At the rigid-ion Morse (force field) level, cubic ZrO2 [Fm-3m] shows a lowest ω_opt(Γ) (< 0 if imaginary) of 435.8 1/cm.
According to r2SCAN, Sc4YN5 [C2/m] (remark: without LO-TO splitting) has a top zone-centre optical mode of 629 1/cm.
At the rev-vdW-DF2 level, rock-salt CdS [Fm-3m] shows a density ρ of 5.882 g/cm^3, a mean NN distance of 2.732 Å, a cell parameter a of 5.464 Å and an average distance from the Cd site to its 3 nearest neighbors of 2.732 Å. In experiments on CdS (Fm-3m), a = 5.464 Å (powder). In experiments on CdS (greenockite, hexagonal, P63mc), the density is 4.82 g/cm³.
According to r2SCAN+rVV10, ZrTi5N6 [C2/m] has a volume of 10 Å3/atom.